Task: estimate the r²SCAN result for C40 CrSi2 [P6222] (+1.5% biaxial strain in the (0001) plane).
Answer: computed smallest direct gap 0.711 eV
Experiment gives unstrained CrSi2 (P6222) a smallest direct gap of 0.67 eV (optical absorption).

Task: estimate the PBEsol result for BeCu2PbTe4 [I-4].
Answer: volume 27 Å³/atom

Q: What does SevenNet-0 (machine-learned potential) give for OTi6 [P-31c]?
A: The volume is 15 Å³/atom.
As measured, it has a volume of 15.49 Å³/atom (diffraction).

Task: estimate the PET-OMat-S (machine-learned potential) result for Cl4PbRb2 [C2/m] (remark: doubtful: it relaxed to a cell whose proportions differ from the given one's by over 8%).
Answer: lowest optical phonon at the zone centre (negative if imaginary) 38.94 cm⁻¹

Q: What does HSE06 give for As2Ga4NSb [R3m] (on the lattice of In4NAs2Sb)?
A: The density of states within about 0.2 eV of the Fermi level is 0.123 states/eV per atom.

Q: What does LDA give for Nb2Ta2W3 [R-3m]?
A: The density of states within about 0.2 eV of the Fermi level is 0.776 states/eV per atom.

Q: What does AM05 give for CoGaV2 [Ama2]?
A: The density of states within about 0.2 eV of the Fermi level is 0.914 states/eV per atom.

Q: What does optPBE-vdW give for BiInS2 [R-3m] (+0.8% biaxial strain in the (0001) plane)?
A: The volume is 27 Å³/atom.